| Crystal | measured | Theory | Formation energy from the elements [eV atom⁻¹] |
|---|---|---|---|
| D024 TiPd3 | formation enthalpy -260 kJ/mol (powder, direct synthesis calorimetry) | optB88-vdW | -0.66 |